Simulation summary

DFT (r2SCAN) predicts that Mg5S4Se in I4/mmm has a lattice parameter a of 3.722 angstrom and a c lattice constant of 26.28 angstrom. DFT (r2SCAN) gives ordered HfTa1.5Nb1.5C4 in No. 12 a lattice parameter a of 11.04 angstrom, a b lattice parameter of 6.372 angstrom, a c lattice constant of 6.382 angstrom and a conventional unit cell angle β of 125.3 °. rVV10 gives Ta on the Nb site (site 2 of 2) in SnNb2MoS8 in No. 156 (1 in 6) a lattice parameter a of 3.404 angstrom, a c lattice constant of 24.43 angstrom, a mean dopant-site bond length (CN = 6) of 2.503 angstrom and an atomic volume change ΔΩ/Ω0 of -0.034 %. DFT (r2SCAN) predicts that Cl on the S site (site 1 of 2) in HgZn5S4Te2 in No. 146 (1 in 8) has a lattice parameter a of 7.073 angstrom, a c lattice constant of 20.06 angstrom, a mean dopant-site bond length (CN = 4) of 2.680 angstrom and an atomic volume change ΔΩ/Ω0 of 2.915 %. DFT (r2SCAN) gives Ta3Mo in P4/nmm a lattice parameter a of 3.241 angstrom and a c lattice constant of 13.18 angstrom. r2SCAN+rVV10 gives ordered GeS0.125Se0.375Te0.5 in No. 6 a lattice parameter a of 8.401 angstrom, a b lattice parameter of 4.050 angstrom and a c lattice constant of 11.76 angstrom. DFT-PBEsol predicts that Mo substituting for W (site 2 of 2) in CuBiW2O8 in P1 (1 in 8) has a lattice parameter a of 5.002 angstrom, a b lattice parameter of 6.015 angstrom, a c lattice constant of 6.175 angstrom, a mean dopant-site bond length (CN = 6) of 1.960 angstrom and an atomic volume change ΔΩ/Ω0 of -0.149 %. HSE06+D3 predicts that Ca2SCl2 in No. 164 has a lattice parameter a of 4.067 angstrom, a c lattice constant of 9.140 angstrom, a ρ of 2.323 g/cm3, a mean nearest-neighbour (NN) spacing of 2.758 angstrom and a mean interatomic distance between sulfur and its 6 nearest neighbouring atoms of 2.864 angstrom. DFT (r2SCAN) predicts that YNi4Cu8 in No. 12 has a lattice parameter a of 9.526 angstrom, a b lattice parameter of 8.261 angstrom and a c lattice constant of 4.745 angstrom. hybrid DFT (HSE06) gives Se on the O site (4-fold site) in M'-type YTaO4 (6.25% Se) a lattice parameter a of 5.221 angstrom, a b lattice parameter of 6.091 angstrom, a c lattice constant of 5.323 angstrom, an avg. dopant–NN distance of 2.481 angstrom and an atomic volume change ΔΩ/Ω0 of 13.48 %. DFT (r2SCAN) gives In3Au3PdSn2 in P3m1 a lattice parameter a of 4.566 angstrom and a c lattice constant of 11.63 angstrom. DFT (r2SCAN) predicts that Be on the Mg site in MgSiO3 post-perovskite in No. 63 (1 in 6) has a lattice parameter a of 2.667 angstrom, a b lattice parameter of 9.103 angstrom, a c lattice constant of 6.726 angstrom, a mean dopant-site bond length (CN = 8) of 2.140 angstrom and an atomic volume change ΔΩ/Ω0 of 0.712 %. DFT (r2SCAN) predicts that Sb on the P site in AgZnPO4 in No. 82 (1 in 5) has a lattice parameter a of 5.172 angstrom, a c lattice constant of 7.657 angstrom, a mean dopant-site bond length (CN = 4) of 1.878 angstrom and an atomic volume change ΔΩ/Ω0 of 3.174 %. DFT (r2SCAN) predicts that Au on the Cu site (next to 8 Cu and 4 Rh) in Rh2Cu5 in No. 2 (1 in 20) has a lattice parameter a of 4.488 angstrom, a b lattice parameter of 6.169 angstrom, a c lattice constant of 6.788 angstrom, a mean dopant-site bond length (CN = 12) of 2.657 angstrom and an atomic volume change ΔΩ/Ω0 of 1.865 %. r2SCAN+D3(BJ) predicts that W on the Ga site in β-GaSe in No. 194 (1 in 16) has a lattice parameter a of 3.765 angstrom, a c lattice constant of 16.05 angstrom, a mean dopant-site bond length (CN = 4) of 2.442 angstrom and an atomic volume change ΔΩ/Ω0 of 0.133 %. DFT (r2SCAN) gives La3ZrSb5 in No. 193 (remark: doubtful: the cell may not be fully relaxed) a lattice parameter a of 9.725 angstrom and a c lattice constant of 6.358 angstrom. In experiments on it, a = 9.574, c = 6.349 Å (single crystal, 213 K, single-crystal X-ray diffraction at -60 degC).